Simulation summary

C8H5F3O2 in P21/c was studied in r2SCAN+rVV10, where its fluorine 2p occupation number per atom equals 5.3 and its VBM-referenced center of mass of the occupied F 2p partial DOS equals -5.34 eV. Within DFT (r2SCAN), GdMoN3 in C2/c is found to have an electron effective mass of 2.20 m₀. La3PuO8 in Cmcm was studied in DFT (r2SCAN), where its separation of the two highest valence bands in the VBM spin channel equals 0.00 eV. Within r2SCAN+U, LiSrCrF6 in P312 is found to have a magnetic moment per atom of 0.33 Bohr magnetons per atom. Within r2SCAN+rVV10, Sb2AsSe in Cm is found to have an absorption cross section per unit volume of a small sphere in water from 400 to 700 nm of 11 μm²/μm³ and an absorption cross section per unit volume of a small sphere in water from 700 to 1350 nm of 4.8 μm²/μm³. Zr2Ti in Cmcm was studied in DFT (r2SCAN), where its bare plasma frequency ωpl equals 2.45 eV, its rms electron group velocity at EF equals 2.78 ×10⁵ m/s, its resistivity–mean free path product (ρλ) equals 24.8 ×10⁻¹⁶ Ω m², its ωp,min equals 2.14 eV, its ħω_p (max) equals 2.63 eV and its best-axis ρλ equals 20.0 ×10⁻¹⁶ Ω m². Within r2SCAN+rVV10, KPuSe4 in P4/nbm is found to have an electron effective mass of 6.00 m₀. Hf4N3 in C2/m was studied in DFT (r2SCAN), where its mean Bader atomic volume of hafnium equals 14.5 Å^3 and its mean Bader atomic volume of nitrogen equals 11.6 Å^3. Within DFT (r2SCAN), LaYMg2 in P4/mmm is found to have an elastic stiffness constant C11 of 84.9 GPa, an elastic stiffness constant C12 of -2.1 GPa, an elastic stiffness constant C13 of 31.3 GPa, an elastic stiffness constant C33 of 50.4 GPa, an elastic stiffness constant C44 of 37.8 GPa and an elastic stiffness constant C66 of 8.2 GPa. Within hybrid DFT (HSE06), CuAuS4 in P21/m is found to have a theoretical Eg of 1.19 eV. higher manganese silicide Mn4Si7 was studied in hybrid DFT (HSE06), where its theoretical minimum direct energy gap equals 1.32 eV. Experiment gives Mn4Si7 (P-4c2) a smallest direct gap of 0.9 eV (film, optical absorption). Within DFT (r2SCAN), LaMnAl4 in Cmcm is found to have a lanthanum 5d density of states at the Fermi energy per eV per lanthanum atom of 0.52, a lanthanum 4f density of states at the Fermi energy per eV per lanthanum atom of 0.12, a manganese 3d density of states at the Fermi energy per eV per manganese atom of 0.75 and an aluminum 3p density of states at the Fermi energy per eV per aluminum atom of 0.28.